Calculated properties

Calculations on the scandium aluminum nitride ScAlN2 in No. 123 with PBE yield a Hill shear modulus of 166.2 GPa, a Hill-averaged Young's modulus of 395.8 GPa, an elastic stiffness coefficient c11 of 462.1 GPa, an elastic stiffness coefficient c12 of 50.79 GPa and an elastic stiffness coefficient c13 of 130.7 GPa.

With r2SCAN, we obtain for NbMnCoAl in F-43m a Hill shear modulus of 132.2 GPa, a Hill-averaged Young's modulus of 329.7 GPa, an elastic stiffness coefficient c11 of 392.1 GPa, an elastic stiffness coefficient c12 of 129.1 GPa and an elastic stiffness coefficient c44 of 132.7 GPa.

Calculations on CsGeBrI2 in No. 123 with PBEsol yield a Hill shear modulus of 13.41 GPa, a Hill-averaged Young's modulus of 33.75 GPa, an elastic stiffness coefficient c11 of 52.87 GPa, an elastic stiffness coefficient c12 of 5.57 GPa and an elastic stiffness coefficient c13 of 9.85 GPa.

With PET-OMat-S (machine-learned potential), we obtain for the zirconium niobium nitride ZrNb6N7 in No. 166 a Hill shear modulus of 90.35 GPa, a Hill-averaged Young's modulus of 243.1 GPa, an elastic stiffness coefficient c11 of 373.7 GPa, an elastic stiffness coefficient c12 of 188.7 GPa, an elastic stiffness coefficient c13 of 224.0 GPa and an elastic stiffness coefficient c33 of 332.9 GPa.

Calculations on SnSiO4 in No. 65 (constrained to the SnGeO4 lattice) with CHGNet 0.3.0 (machine-learned potential) yield a Hill shear modulus of 41.11 GPa, a Hill-averaged Young's modulus of 111.8 GPa, a Poisson's ratio (Hill) of 0.360, a longitudinal sound velocity v_l (polycrystalline) of 5.993 km/s, an aggregate shear-wave velocity V_S of 2.805 km/s and a θ_D^el of 420.6 K.

Calculations on B1 cadmium(II) oxide with r2SCAN yield a Hill shear modulus of 51.87 GPa, a Hill-averaged Young's modulus of 139.5 GPa, an elastic stiffness coefficient c11 of 220.3 GPa, an elastic stiffness coefficient c12 of 114.2 GPa, an elastic stiffness coefficient c44 of 51.08 GPa and a Poisson's ratio (Hill) of 0.345.

Calculations on rutile germania in No. 136 with LDA yield a Hill shear modulus of 136.8 GPa, a Hill-averaged Young's modulus of 349.1 GPa, an elastic stiffness coefficient c11 of 323.2 GPa, an elastic stiffness coefficient c12 of 211.8 GPa, an elastic stiffness coefficient c13 of 187.8 GPa and an elastic stiffness coefficient c33 of 574.4 GPa. Experimentally, it has a shear modulus of 150.8 GPa (rutile structure, 298 K, isotropic average), a Young's modulus of 378 GPa (tetragonal, isotropic average), a C11 of 337.2 GPa (single crystal, ultrasonics), a C12 of 188.2 GPa (single crystal, ultrasonics), a C13 of 187.4 GPa (single crystal, ultrasonics) and a C33 of 599.4 GPa (rutile structure, 298 K).

Calculations on CSi5 in No. 119 with PET-OMat-S (machine-learned potential) yield a Hill shear modulus of 67.10 GPa, a Hill-averaged Young's modulus of 166.9 GPa, an elastic stiffness coefficient c11 of 194.8 GPa, an elastic stiffness coefficient c12 of 50.84 GPa, an elastic stiffness coefficient c13 of 75.18 GPa and an elastic stiffness coefficient c33 of 185.9 GPa.

With PBEsol, we obtain for AuCu3-type lanthanum tristannide a Hill shear modulus of 33.16 GPa, a Hill-averaged Young's modulus of 84.88 GPa, an elastic stiffness coefficient c11 of 94.85 GPa, an elastic stiffness coefficient c12 of 48.97 GPa, an elastic stiffness coefficient c44 of 42.44 GPa and a Poisson's ratio (Hill) of 0.280. Experimentally, it has a Young's modulus of 64 GPa (nanoindentation), a C11 of 70.5 GPa (295 K, inelastic neutron scattering), a C12 of 42 GPa (295 K, inelastic neutron scattering) and a C44 of 33.5 GPa (295 K, inelastic neutron scattering).

Calculations on the scandium indium nitride ScInN2 in No. 65 with PET-OMat-S (machine-learned potential) yield a Hill shear modulus of 108.6 GPa, a Hill-averaged Young's modulus of 270.8 GPa, a max. Γ phonon freq. (computed cell) of 531.0 cm⁻¹, a ΔE vs. Amm2 order of 2.220 meV/atom, a Poisson's ratio (Hill) of 0.247 and a longitudinal sound velocity v_l (polycrystalline) of 7.141 km/s.

With SevenNet-l3i5 (machine-learned potential), we obtain for AuCu3-type ScGa3 a Hill shear modulus of 19.31 GPa, a Hill-averaged Young's modulus of 52.86 GPa, an elastic stiffness coefficient c11 of 95.10 GPa, an elastic stiffness coefficient c12 of 52.99 GPa, an elastic stiffness coefficient c44 of 18.23 GPa and a Poisson's ratio (Hill) of 0.369.

With PET-OMat-S (machine-learned potential), we obtain for the Ni-Cu-Sn-Bi compound NiCuSnBi in No. 156 a Hill shear modulus of 35.09 GPa, a Hill-averaged Young's modulus of 92.29 GPa, an elastic stiffness coefficient c11 of 125.5 GPa, an elastic stiffness coefficient c12 of 65.46 GPa, an elastic stiffness coefficient c13 of 60.07 GPa and an elastic stiffness coefficient c33 of 126.5 GPa.

Calculations on zinc-blende GaAs in F-43m with PBEsol yield a Hill shear modulus of 41.69 GPa, a Hill-averaged Young's modulus of 104.5 GPa, an elastic stiffness coefficient c11 of 109.3 GPa, an elastic stiffness coefficient c12 of 51.30 GPa and an elastic stiffness coefficient c44 of 53.18 GPa. Measurements on it find a shear modulus of 46.6 GPa, a Young's modulus of 120 GPa (zincblende), a C11 of 121.1 GPa, a C12 of 53.2 GPa (zincblende, single crystal, pure) and a C44 of 59.4 GPa (zinc blende).

Calculations on baddeleyite-type hafnia with PBE yield a Hill shear modulus of 94.98 GPa, a Hill-averaged Young's modulus of 245.7 GPa, a ΔE relative to P42/nmc of -53.35 meV/atom, a Poisson's ratio (Hill) of 0.293 and a longitudinal sound velocity v_l (polycrystalline) of 5.743 km/s. Experiment gives HfO2 (P21/c) a shear modulus of 109.2 GPa (powder, sonic resonance at room temperature) and a Young's modulus of 240 GPa (monoclinic, 298 K). Experiment gives HfO2 (phase not stated) a Poisson's ratio of 0.2.

Calculations on Ca3AsCl3 in No. 221 with LDA yield a Hill shear modulus of 29.86 GPa, a Hill-averaged Young's modulus of 73.48 GPa, an elastic stiffness coefficient c11 of 110.8 GPa, an elastic stiffness coefficient c12 of 12.68 GPa and an elastic stiffness coefficient c44 of 21.16 GPa.

Calculations on K2O6IBr in No. 8 with MACE-MPA-0 (machine-learned potential) yield a Hill shear modulus of 10.26 GPa, a Hill-averaged Young's modulus of 25.58 GPa, a Poisson's ratio (Hill) of 0.247, a longitudinal sound velocity v_l (polycrystalline) of 3.058 km/s, an aggregate shear-wave velocity V_S of 1.773 km/s and a θ_D^el of 218.1 K.

Calculations on the W-Ru compound WRu2 in No. 227 with PET-MAD-S 1.6 (machine-learned potential) yield a Hill shear modulus of 118.3 GPa, a Hill-averaged Young's modulus of 315.0 GPa, an elastic stiffness coefficient c11 of 463.9 GPa, an elastic stiffness coefficient c12 of 236.1 GPa and an elastic stiffness coefficient c44 of 121.3 GPa.

With GFN1-xTB (tight binding), we obtain for Ga4AlP2As3 in No. 119 a Hill shear modulus of 33.26 GPa, a Hill-averaged Young's modulus of 84.57 GPa, an elastic stiffness coefficient c11 of 112.4 GPa, an elastic stiffness coefficient c12 of 26.84 GPa, an elastic stiffness coefficient c13 of 46.26 GPa and an elastic stiffness coefficient c33 of 91.48 GPa.

Calculations on the Au-Li-Zn compound AuLiZn2 in No. 225 (constrained to the AuScZn2 lattice) with PET-OMAD-S (machine-learned potential) yield a Hill shear modulus of 15.82 GPa, a Hill-averaged Young's modulus of 43.24 GPa, an elastic stiffness coefficient c11 of 55.98 GPa, an elastic stiffness coefficient c12 of 53.21 GPa, an elastic stiffness coefficient c44 of 46.28 GPa and a Poisson's ratio (Hill) of 0.367.

With MACE-MPA-0 (machine-learned potential), we obtain for Ga3P2As in No. 119 (constrained to the In3P2As lattice) a Hill shear modulus of 28.38 GPa, a Hill-averaged Young's modulus of 55.52 GPa, an elastic stiffness coefficient c11 of 56.96 GPa, an elastic stiffness coefficient c12 of -7.69 GPa, an elastic stiffness coefficient c13 of 2.99 GPa and an elastic stiffness coefficient c33 of 49.10 GPa.

With PET-MAD-S 1.6 (machine-learned potential), we obtain for B2 TaMo (constrained to the WMo lattice) a Hill shear modulus of 83.43 GPa, a Hill-averaged Young's modulus of 221.4 GPa, an elastic stiffness coefficient c11 of 356.8 GPa, an elastic stiffness coefficient c12 of 141.9 GPa, an elastic stiffness coefficient c44 of 70.40 GPa and a Poisson's ratio (Hill) of 0.327.

With PET-MAD-S 1.6 (machine-learned potential), we obtain for Al6AsSb5 in No. 8 a Hill shear modulus of 28.90 GPa, a Hill-averaged Young's modulus of 73.37 GPa, a Poisson's ratio (Hill) of 0.269, a hardness (Vickers, empirical estimate) of 4.364 GPa, a longitudinal sound velocity v_l (polycrystalline) of 4.710 km/s and an aggregate shear-wave velocity V_S of 2.647 km/s.

With MACE-MPA-0 (machine-learned potential), we obtain for Ge2CO6 in No. 5 (constrained to the Si2CO6 lattice) a Hill shear modulus of 40.11 GPa, a Hill-averaged Young's modulus of 107.3 GPa, a Poisson's ratio (Hill) of 0.338, a longitudinal sound velocity v_l (polycrystalline) of 6.133 km/s, an aggregate shear-wave velocity V_S of 3.034 km/s and a θ_D^el of 459.8 K.

Calculations on SnGe3 in P-4m2 with SevenNet-l3i5 (machine-learned potential) yield a Hill shear modulus of 18.68 GPa, a Hill-averaged Young's modulus of 50.40 GPa, an elastic stiffness coefficient c11 of 81.78 GPa, an elastic stiffness coefficient c12 of 42.36 GPa, an elastic stiffness coefficient c13 of 43.94 GPa and an elastic stiffness coefficient c33 of 76.68 GPa.

Calculations on the Fe-Ti compound FeTi in No. 221 with EAM (force field) yield a Hill shear modulus of 55.60 GPa, a Hill-averaged Young's modulus of 147.4 GPa, an elastic stiffness coefficient c11 of 175.2 GPa, an elastic stiffness coefficient c12 of 124.0 GPa, an elastic stiffness coefficient c44 of 92.83 GPa and a Poisson's ratio (Hill) of 0.326. Measurements on it find a C11 of 310 GPa (B2 (CsCl type), ultrasonic resonance and velocity), a C12 of 86 GPa (B2 (CsCl type), ultrasonic resonance and velocity) and a C44 of 74.9 GPa (B2 (CsCl type), ultrasonic resonance and velocity).

With SevenNet-l3i5 (machine-learned potential), we obtain for the Ti-Ta-Fe compound TiTaFe2 in No. 225 a Hill shear modulus of 45.61 GPa, a Hill-averaged Young's modulus of 127.3 GPa, an elastic stiffness coefficient c11 of 260.4 GPa, an elastic stiffness coefficient c12 of 175.1 GPa, an elastic stiffness coefficient c44 of 47.71 GPa and a Poisson's ratio (Hill) of 0.396.

With PBE, we obtain for cubic CsMnF3 in Pm-3m (remark: not the ground state) a Hill shear modulus of 27.14 GPa, a Hill-averaged Young's modulus of 70.64 GPa, an elastic stiffness coefficient c11 of 89.54 GPa, an elastic stiffness coefficient c12 of 44.19 GPa, an elastic stiffness coefficient c44 of 30.61 GPa and a largest atomic spin magnetic moment of 4.271 Bohr magnetons. Experimentally, it has an ordered moment of 4.77 μB (for Mn, 10 K, neutron powder diffraction).

With PBEsol, we obtain for the bismuth indium nitride Bi2InN3 in No. 164 (remark: doubtful) a Hill shear modulus of 52.35 GPa, a Hill-averaged Young's modulus of 140.3 GPa, an elastic stiffness coefficient c11 of 210.2 GPa, an elastic stiffness coefficient c12 of 124.2 GPa, an elastic stiffness coefficient c13 of 101.2 GPa and an elastic stiffness coefficient c33 of 246.0 GPa.

With PET-OMat-S (machine-learned potential), we obtain for the gold copper arsenide AuCuAs in No. 129 a Hill shear modulus of 10.82 GPa, a Hill-averaged Young's modulus of 31.33 GPa, an elastic stiffness coefficient c11 of 109.9 GPa, an elastic stiffness coefficient c12 of 83.83 GPa, an elastic stiffness coefficient c13 of 96.49 GPa and an elastic stiffness coefficient c33 of 169.6 GPa.

Calculations on HgZnSeTe in P3m1 with Stillinger-Weber (force field) yield a Hill shear modulus of 19.09 GPa, a Hill-averaged Young's modulus of 51.38 GPa, an elastic stiffness coefficient c11 of 75.99 GPa, an elastic stiffness coefficient c12 of 42.73 GPa, an elastic stiffness coefficient c13 of 42.48 GPa and an elastic stiffness coefficient c33 of 94.37 GPa.

Calculations on the chromium molybdenum nitride CrMoN2 in No. 164 (ordered, space group P-3m1, 62% unlike pairs) with SevenNet-l3i5 (machine-learned potential) (remark: doubtful: the cells may differ in a second way, such as a distortion that only some of them made, so their differences needn't come from the stated change) yield a Hill shear modulus of 154.0 GPa, a Hill-averaged Young's modulus of 395.9 GPa, a max. Γ phonon freq. (computed cell) of 672.0 cm⁻¹, a ΔE vs. Cc order of 4.675 meV/atom, a Poisson's ratio (Hill) of 0.285 and a longitudinal sound velocity v_l (polycrystalline) of 8.062 km/s.

With SevenNet-0 (machine-learned potential), we obtain for the Ru-Ni-Al compound RuNi6Al in No. 123 a Hill shear modulus of 72.92 GPa, a Hill-averaged Young's modulus of 196.8 GPa, an elastic stiffness coefficient c11 of 332.8 GPa, an elastic stiffness coefficient c12 of 129.8 GPa, an elastic stiffness coefficient c13 of 190.6 GPa and an elastic stiffness coefficient c33 of 278.2 GPa.